Simulation summary

Compound; Symmetry; System; Method; Remark; Result; measured
In2Sb2S3Te2Se; -; sheet; PBEsol; -; computed smallest direct gap 1.258 eV; -
SrPbCrNbO6; F-43m; -; MACE-MPA-0 (machine-learned potential); -; volume 13.1 Å³ per atom; -
trigonal Sb3B5N8; P3m1; -; r2SCAN+D3(BJ); doubtful; formation energy 0.12 eV per atom; -
orthorhombic YScInN3; Cmcm; -; PBE; -; formation energy -1.05 eV per atom; -
rhombohedral TiCu; R-3m; -; PET-OMAD-S (machine-learned potential); without LO-TO splitting; highest zone-center phonon 234 cm⁻¹; -
trigonal CaMg2PBi; P3m1; +1.2% biaxial strain in the (11-20) plane; PBEsol; -; lowest optical phonon at the zone centre (negative if imaginary) 99.50 cm⁻¹; -
monoclinic SnGeSSe; Pm; +3% biaxial strain in the (001) plane, other dimensions held; LDA; doubtful; hole mass (harmonic mean over directions) 0.420 m_e; -
HgZn3S4; P-4m2; +2.4% biaxial strain in the (001) plane; PBEsol; -; volume 20.9 Å³ per atom; -
spinel CdGa2O4; -; -2% uniaxial strain along [110]; PBE; -; "density 6.335 g/cm³; mean distance to the nearest neighbour 2.046 Å; shortest distance from Ga to its first shell of neighbours 2.022 Å; longest distance from Ga to its first shell of neighbours 2.055 Å; mean transverse strain 0.667 %"; unstrained CdGa2O4 (spinel, Fd-3m): density 6.62 g/cm³ (X-ray density)
Ti8Mo4CN3; P-3m1; at 4 GPa; r2SCAN; -; change in volume -1.885 %; -
tetragonal SrZnF4; P4/mmm; -; PBEsol; -; formation energy -2.98 eV per atom; -
B2 CoAl; Pm-3m; -0.5% biaxial strain in the (110) plane; PBE; without LO-TO splitting; highest zone-center phonon 336 cm⁻¹; -
monoclinic SnSi3O8; C2/m; +1% biaxial strain in the (010) plane; PBEsol; -; static dielectric constant 14.5; -
ZnCl2; -; sheet; MACE-MPA-0+D3(BJ) (machine-learned potential); -; lowest optical phonon at the zone centre (negative if imaginary) 104.1 cm⁻¹; -
cubic ZnCdRh4O8; F-43m; -; PBE; doubtful; hole mass (harmonic mean over directions) 2.202 m_e; -
tetragonal Mg3F2Br4; I4/mmm; +2.4% biaxial strain in the (001) plane; RPBE; -; "hole mass (harmonic mean over directions) 1.637 m_e; energy relative to the unstrained cell 4.104 meV/atom; mean in-plane stress, positive in tension 1.012 GPa"; -
Re24Ni4Al; I-43m; -; PBE; -; largest spin moment on one atom 0.000 μB; -
orthorhombic Ta3Mn2Ga6; Pmmn; -; PBE; -; formation energy -0.17 eV per atom; -
orthorhombic LaNiZn2; Cmmm; +2.4% uniaxial strain along [010]; PBEsol; -; "density of states within about 0.2 eV of the Fermi level 0.630 states/eV per atom; uniaxial stress, positive in tension 1.710 GPa"; -
C; -; sheet, +1.2% biaxial strain in its plane; PBE; -; "energy relative to the unstrained cell 9.526 meV/atom; mean in-plane stress, positive in tension 4.692 N/m"; -
fluorite-type CoSi2; Fm-3m; +1.5% biaxial strain in the (001) plane; GFN1-xTB (tight binding); -; "energy relative to the unstrained cell 3.128 meV/atom; mean in-plane stress, positive in tension 2.400 GPa"; -
zinc-blende CdTe; F-43m; +1.2% uniaxial strain along [111]; HSE06; -; computed smallest direct gap 1.243 eV; unstrained CdTe (zinc blende, F-43m): band gap 1.5 eV
K2TaNbO6; R3m; -2.25% biaxial strain in the (0001) plane, other dimensions held; LDA; doubtful: the cell may not be fully relaxed; "mean distance to the nearest neighbour 2.093 Å; longest distance from K to its first shell of neighbours 2.785 Å"; -
rhombohedral Si7C6Ge; R3m; -; GFN1-xTB (tight binding); doubtful: the k-mesh, or the interpolation on it, may be too coarse; density of states within about 0.4 eV of the Fermi level 0.172 states/eV per atom; -
tetragonal BaSrRu2O6; P4/mmm; -; PBEsol; -; formation energy -1.87 eV per atom; -
TiS; P63/mmc; -1.5% uniaxial strain along [11-20]; LAK; -; "density of states within about 0.2 eV of the Fermi level 0.572 states/eV per atom; energy relative to the unstrained cell 1.398 meV/atom; uniaxial stress, positive in tension -2.180 GPa"; -
rutile PtO2; P4_2/mnm; -; vdW-DF-cx; -; formation energy -0.69 eV per atom; PtO2 (phase not stated): formation enthalpy -134 kJ/mol (298 K)
In5Cl9; R-3c; -; PBEsol; -; "lattice constant a 12.24 Å; lattice constant c 17.40 Å; density 3.943 g/cm³; mean distance to the nearest neighbour 2.651 Å; shortest distance from In to its first shell of neighbours 2.426 Å; longest distance from In to its first shell of neighbours 3.396 Å"; a = 12.343, c = 17.831 Å (diffraction)
Mg2GeSnO6; Cc; +1.5% biaxial strain in the (100) plane; MACE-MPA-0 (machine-learned potential); -; "energy relative to the unstrained cell 2.609 meV/atom; mean in-plane stress, positive in tension 2.051 GPa"; -
orthorhombic Pd3Sn; Pmmn; on the lattice of Ag3Sn; PBEsol; -; "mean distance to the nearest neighbour 2.884 Å; mean distance from the Pd site to its 12 nearest neighbours 2.953 Å"; -
rhombohedral CdZnSe2; R-3m; -; PBEsol; -; mean Fermi velocity 4.248 10⁵ m/s; -
cubic BAs; -; -; rev-vdW-DF2; -; bulk modulus 134 GPa; bulk modulus 148 GPa (cubic)